{"formula": "ordered GeS0.5Se0.5", "sg": "Pmm2", "xc": "GLLB-SC", "calculated minimum vertical band gap [eV]": 0.328, "lab value": "GeS0.5Se0.5 (alloy, Pnma): smallest direct gap 1.38 eV (polarised absorption and photoreflectance)"}